Compound & Space group & Case & Theory & Result & observed \\
\hline
WTiMo2Te8 & Pmm2 & - & r2SCAN+rVV10 & softest optical mode frequency at q = 0 (negative if unstable) 22.99 cm^-1 & - \\
RaPbSeO6 & P312 & - & r2SCAN+rVV10 & volume per atom 16.0 Å^3/atom & - \\
Cu3N & Pm-3m & - & HSE06 hybrid DFT & volume per atom 13.9 Å^3/atom & volume = 13.87 Å³/atom (diffraction) \\
ordered Hf1.5Ti0.5Rh & P4mm & -0.75% biaxial strain in the (001) plane & r2SCAN meta-GGA & lattice parameter along the a axis 3.173 Å; c lattice constant 10.52 Å; mass per unit volume 12.38 g/cm3; nearest-neighbor distance averaged over all atoms 2.774 Å; minimum first-shell distance around Ti 2.706 Å; longest Ti–X distance (X = first-shell neighbor) 3.530 Å & - \\